Computed values

Crystal, Symmetry, Theory, Average volume per atom [Å³ per atom], experimental value
double perovskite Cs2AgAsCl6, -, r2SCAN meta-GGA, 28.4, -
MgPd5Al3Si, R3m, r2SCAN meta-GGA, 14.3, -
NaPbSn, P-6m2, r2SCAN meta-GGA, 28.1, -
SrCa4, P63/mmc, r2SCAN+rVV10, 45.2, -
PtGaAl, P42/mmc, r2SCAN meta-GGA, 17.2, -
SnGeI4, P2/c, HSE06+D3, 36.4, -
K2ZnTe2, Ibam, r2SCAN+rVV10, 34.7, -
Li2BC, P-6m2, r2SCAN meta-GGA, 10.1, -
Pt2Se5Br4, P2/m, r2SCAN+D4, 25.5, -
ScHfN2, P63/mmc, r2SCAN meta-GGA, 11.4, -
HgGa2Te2Cl4, P2/m, optB86b-vdW, 29.9, -
NaYPd2Bi2, P63/mmc, DFT (PBEsol), 23.0, -
YAuSe2, R-3m, r2SCAN+rVV10, 29.8, -
MoRuSi, Pnma, r2SCAN meta-GGA, 13.9, -
GdZrH4, P4/mmm, r2SCAN meta-GGA, 10.6, -
Ba2OI2, P42/m, r2SCAN meta-GGA, 37.1, -
Lu2Fe2Ge2C, C2/m, r2SCAN meta-GGA, 15.7, -
MgZnC, F-43m, r2SCAN meta-GGA, 12.1, -
CuGaGe2N4, I-4, r2SCAN meta-GGA, 11.1, -
alpha-MoB, -, r2SCAN meta-GGA, 10.3, volume 10.23 Å³/atom (diffraction)
RbAgSe, P4/nmm, r2SCAN meta-GGA, 28.3, -
LiFeSe2, I-42d, r2SCAN meta-GGA, 23.1, -
CuAu4, I4/m, r2SCAN meta-GGA, 16.5, -
CaHgCl4, P4/nbm, r2SCAN+rVV10, 24.9, -